Calculated properties

Compound; Symmetry; System; experiment; Method; Remark; Result
BeMg₂SeTe₂; Imm2; -; -; r2SCAN meta-GGA; -; hole mass (harmonic mean over directions) 0.692 m_e
CoPd5; R32; -2% biaxial strain in the (0001) plane; -; DFT (PBEsol); -; strain normal to the (0001) plane 1.710 %
Pd₉CuSn₂; P4/mmm; -; -; MS2; -; density of states within about 0.4 eV of the Fermi level 0.793 states/eV per atom
Sc₆Mn₃AlGa₂C₃; C2/m; uniaxially strained by -0.8% along [100]; -; MACE-MPA-0 (machine-learned potential); -; "energy relative to the unstrained cell 0.410 meV/atom; uniaxial stress, positive in tension -1.083 GPa"
V₂MoO₆; P3̄1m; at the lattice parameters of Nb₂MoO₆; -; PBEsol+DMFT; -; calculated band gap 0.23 eV
CuPtNi₂Al₂; Amm2; uniaxially strained by -0.8% along [001]; -; SCAN+rVV10; -; density of states within about 0.2 eV of the Fermi level 0.399 states/eV per atom
Fe₃Pt₄In; Pmmm; -; -; HSE06 hybrid DFT; -; "density of states within about 0.2 eV of the Fermi level 0.283 states/eV per atom; spin polarisation near the Fermi level -27.35 %; largest spin moment on one atom 3.544 μB"
BaCa₂AlO₄F; I4/mcm; -; -; r2SCAN meta-GGA; -; mean electron effective mass 1.37 m_e
CaAgSn₂; P4/nmm; -; -; PET-MAD-S 1.6 (machine-learned potential); -; formation energy -0.34 eV/atom
Co₄Ni₅Pt; Amm2; sheared by +5.4% between the [100] and [001] axes; -; EAM (force field); -; "energy relative to the unstrained cell 10.96 meV/atom; shear stress 5.810 GPa"
Pt2NiAgGa4; Pm; -; -; DFT (PBEsol); -; "density 11.45 g/cm³; mean distance to the nearest neighbour 2.501 Å; lattice constant a 5.430 Å; lattice constant b 4.034 Å; lattice constant c 5.533 Å; β of the conventional cell 90.61 °"
CdGeO3 perovskite; Pnma; -; -; HSE06 hybrid DFT; -; calculated band gap 2.89 eV
Ba₂Mg₂SiGe; Pmc2₁; -; -; AK13; -; median energy of the optical transitions 2.704 eV
W2N3; P63/mmc; at 6 GPa; -; HSE03; -; density of states within about 0.2 eV of the Fermi level 0.291 states/eV per atom
MgZnMo₂O₈; P2; -; -; CHGNet 0.3.0 (machine-learned potential); -; "shear modulus (Hill average) 25.16 GPa; Young's modulus (Hill average) 70.02 GPa; Poisson's ratio (Hill average) 0.391; longitudinal speed of sound in a polycrystal 5.332 km/s; transverse speed of sound in a polycrystal 2.252 km/s; elastic Debye temperature 336.6 K"
WC-type tantalum(III) nitride; -; -; TaN (ε, hexagonal, P-62m): band gap 0 eV (a metal, no gap); rev-vdW-DF2; -; calculated band gap 0.00 eV
Fe4Pt5Ni; P4/mmm; at 6 GPa; -; PBEsol+DMFT; -; "largest lasting moment of a d shell in the paramagnet 2.602 μB; largest instantaneous moment of a d shell 2.831 μB"
CaFeAgSi₂; I4̄m2; -; -; PET-OMat-S (machine-learned potential); not the ground state; formation energy -0.26 eV/atom
lithium metatantalate; Pnma; at 6 GPa; -; HSE06 hybrid DFT; -; "longest distance from O to its first shell of neighbours 2.075 Å; change in volume -9.545 %"
bismuth oxysulphide; Pnnm; -; -; r2SCAN meta-GGA; doubtful: the cell's symmetry or starting geometry may have kept it from a lower structure; "onset of strong absorption (10 per μm) 2.291 eV; reflectance at 589 nm 34.19 %; refractive index at 589 nm 3.813; extinction coefficient at 589 nm 0.106; refractive index at 193 nm 1.348; extinction coefficient at 193 nm 2.278"
GaBAs₂; P4̄m2; -; -; DFT (PBEsol); -; bulk modulus 97 GPa
FePt₆Cu; P4/mmm; -; FePt6Cu (alloy, Pm-3m): saturation moment per atom 0.5125 μB (5 K, SQUID magnetization at 5 T); DFT-LDA; -; net magnetic moment 0.47 μB/atom
Sn₃Si₂GeN₈; Cm; at 10 GPa; -; DFT (PBEsol); -; static dielectric constant 17.5
Ta₂NbB₄; Immm; -; -; rev-vdW-DF2; -; density of states within about 0.2 eV of the Fermi level 0.276 states/eV per atom
Ru4Rh2NiAl7; C2/m; at 12 GPa; -; DFT (PBEsol); -; density of states within about 0.4 eV of the Fermi level 0.307 states/eV per atom
Li₂CdSiS₂Se₂; Fmm2; -; -; GW (G0W0 from HSE06); -; "onset of strong absorption (10 per μm) 4.772 eV; reflectance at 589 nm 13.78 %; refractive index at 589 nm 2.180; extinction coefficient at 589 nm 0.000; refractive index at 193 nm 2.651; extinction coefficient at 193 nm 0.926"
FeCo₃Pd; P1̄; uniaxially strained by +1% along [010]; -; r2SCAN meta-GGA; -; net magnetic moment 1.73 μB/atom
CsPdO₆Cl; P312; -; -; DFT (PBEsol); -; mean electron effective mass 1.84 m_e
Nd2CuO4; I4/mmm; -; -; HSE06 hybrid DFT; -; net magnetic moment 0.81 μB/atom
Cd₃Hg₂Se₄Te; R3m; -; -; Stillinger-Weber (force field); -; lowest optical phonon at the zone centre (negative if imaginary) 30.74 cm⁻¹
Ti₅Co₄Ag; P4/mmm; -; -; SevenNet-0 (machine-learned potential); -; volume 14.1 Å³/atom
caesium diuranate; C2/m; ε_biax = +2.25% in the (001) plane, all other strains zero; -; DFT (PBEsol); -; static dielectric constant 17.4